Computed values

formula; space group; method; V/N [Å3/atom]; experimental value
L12 PtFe3; Pm-3m; PBE0; 13.5; volume 12.97 Å³/atom (diffraction)
B20 MnSi; -; MS2; 11.3; volume 11.82 Å³/atom (diffraction)
antifluorite Na2Se; Fm-3m; rev-vdW-DF2; 26.2; volume 26.31 Å³/atom (diffraction)
orthorhombic BiSeI; Pnma; BEEF-vdW; 38.0; volume 32.34 Å³/atom (293 K, diffraction)
inverse spinel In2MgS4; Imma; B3LYP; 23.0; In2MgS4 (Fd-3m): volume 21.80 Å³/atom (diffraction)
NaCl-type YSb; -; PBEsol; 28.6; volume 29.28 Å³/atom (diffraction)
cubic Ir2Lu; Fd-3m; r²SCAN0; 17.1; volume 17.25 Å³/atom (diffraction)
beryllonite (BeNaPO4); -; BLYP; 11.4; volume 10.74 Å³/atom (diffraction)
VAu2; Cmcm; revTPSS; 16.0; volume 15.93 Å³/atom (diffraction)
C15 Ir2Nd; -; r²SCAN+rVV10; 18.4; volume 18.33 Å³/atom (diffraction)
cubic PtYSb; F-43m; PBEsol; 23.2; volume 23.05 Å³/atom (diffraction)
Pd2ZrSn; Fm-3m; MS2; 17.8; -
B2 IrLu; -; OFR2; 18.3; volume 18.50 Å³/atom (diffraction)
orthorhombic NbAgO3; Pbcm; r2SCAN; 12.2; volume 12.15 Å³/atom (292 K, diffraction)
bcc Fe; Im-3m; vdW-DF2; 12.1; volume 11.73 Å³/atom (diffraction)
tetragonal AgZr2; I4/mmm; vdW-DF-cx; 20.6; volume 21.08 Å³/atom (diffraction)